{"compound": "FeB2", "space_group": "Pnma", "system": "-2% biaxial strain in the (010) plane", "method": "DFT-r2SCAN", "cell parameter a [angstrom]": 4.697, "b-axis lattice constant [angstrom]": 4.824, "c-axis lattice parameter [angstrom]": 3.641, "ρ [g/cm^3]": 6.238, "average nearest-neighbour interatomic distance [angstrom]": 1.830, "min. B–1NN distance [angstrom]": 1.739}
{"compound": "W3Re", "space_group": "Immm", "method": "MACE-MPA-0 (machine-learned potential)", "softest optical mode frequency at q = 0 (negative if unstable) [cm-1]": 99.58}
{"compound": "AlNi", "space_group": "P4/mmm", "system": "on the lattice of AlCu", "method": "DFT-r2SCAN", "transverse elastic wave velocity in the polycrystal [km/s]": 3.174, "elastic-constant Debye temperature TD [K]": 448.1}
{"compound": "ordered Mg0.5Hg0.5Se", "space_group": "P3m1", "method": "DFT-PBE", "calculated E_gap [eV]": 0.3}
{"compound": "ordered W0.25Mo0.75Se2", "space_group": "P-6m2", "system": "+0.5% biaxial strain in the (0001) plane", "method": "rev-vdW-DF2", "strain along the (0001) plane normal [%]": -0.229}
{"compound": "Ruddlesden-Popper Sr3Mo2O7", "system": "+2% biaxial strain in the (001) plane", "method": "DFT-PBE", "remark": "doubtful", "energy relative to the unstrained structure [meV per atom]": 8.428}
{"compound": "InAl4P5", "space_group": "R3m", "system": "-3% uniaxial strain along [0001], other dimensions held", "method": "DFT-PBE", "conduction-band effective mass [mₑ]": 0.35}
{"compound": "SnSi4Ge5", "space_group": "I-4", "system": "+1% uniaxial strain along [001], other dimensions held", "method": "DFT-r2SCAN", "average nearest-neighbour interatomic distance [angstrom]": 2.430, "min. Si–1NN distance [angstrom]": 2.406, "longest Si–X distance (X = first-shell neighbor) [angstrom]": 2.430}
{"compound": "cubic perovskite BaTiO3", "system": "+2.25% shear strain between [110] and [001]", "method": "DFT-PBEsol", "energy relative to the unstrained structure [meV per atom]": 2.404, "shear stress component [GPa]": 2.841}
{"compound": "vacancy-ordered double perovskite Cs2PtCl6", "method": "HSE06@PBE", "calculated E_gap [eV]": 3.4, "expt.": "optical gap 2.16 eV (powder)"}
{"compound": "Pb3Si", "space_group": "R3m", "method": "DFT-PBE", "N(E) within ~0.2 eV of EF [states/eV per atom]": 0.296, "modulus of rigidity (Hill average) [GPa]": 11.64, "Hill-averaged Young's modulus [GPa]": 31.11, "C11 [GPa]": 47.43, "C12 [GPa]": 23.64, "C13 [GPa]": 22.55}
{"compound": "FeCl3", "system": "nanosheet", "method": "DFT-HSE06", "remark": "not the ground state", "conduction band minimum below the vacuum level [eV]": 5.9}
{"compound": "In6PNAs2Sb2", "space_group": "Cm", "system": "+2.4% shear strain between [100] and [010]", "method": "PET-OMat-S (machine-learned potential)", "energy relative to the unstrained structure [meV per atom]": 1.477, "shear stress component [GPa]": 0.710}
{"compound": "rutile SnO2", "space_group": "P42/mnm", "method": "DFT-r2SCAN", "relative total energy (P6222 phase taken as zero) [meV per atom]": -508.5}
{"compound": "Nb2MnCoSb2", "space_group": "R3m", "system": "+3% uniaxial strain along [11-20]", "method": "DFT-PBE", "average lateral strain [%]": -0.845}
{"compound": "Ag2TlSe2", "space_group": "I4/mmm", "method": "DFT-r2SCAN", "N(E) within ~0.2 eV of EF [states/eV per atom]": 0.693}
{"compound": "Cu3S2Se", "space_group": "P-6m2", "system": "-1.2% uniaxial strain along [0001]", "method": "DFT-PBEsol", "N(E) within ~0.4 eV of EF [states/eV per atom]": 0.312, "energy relative to the unstrained structure [meV per atom]": 1.562}
{"compound": "Sn4N4Cl3Br", "system": "nanosheet, on the lattice of Ti4N4Cl3Br", "method": "DFT-PBEsol", "remark": "doubtful", "conduction band minimum below the vacuum level [eV]": 4.3}
{"compound": "AsNbO4", "space_group": "Pmn21", "method": "PBE+D3(BJ)", "longest O–X distance (X = first-shell neighbor) [angstrom]": 2.053}
{"compound": "ordered HgS0.5Se0.5", "space_group": "P-4m2", "method": "Stillinger-Weber (force field)", "atomic volume [Å³/atom]": 27}
{"compound": "SnSi5C3Ge3", "space_group": "P3m1", "method": "GFN1-xTB (tight binding)", "atomic volume [Å³/atom]": 17}
{"compound": "CoCuAl2", "space_group": "P4/mmm", "method": "DFT-PBEsol", "remark": "without LO-TO splitting", "highest Γ-point phonon frequency [cm-1]": 363}
{"compound": "Ti2VC3", "space_group": "Immm", "system": "+1% biaxial strain in the (100) plane, other dimensions held", "method": "DFT-PBEsol", "N(E) within ~0.2 eV of EF [states/eV per atom]": 0.337, "average in-plane stress (σxx + σyy)/2 (tensile > 0) [GPa]": 6.752}
{"compound": "Ti2CN", "space_group": "P3m1", "method": "PET-OMat-S (machine-learned potential)", "atomic volume [Å³/atom]": 10}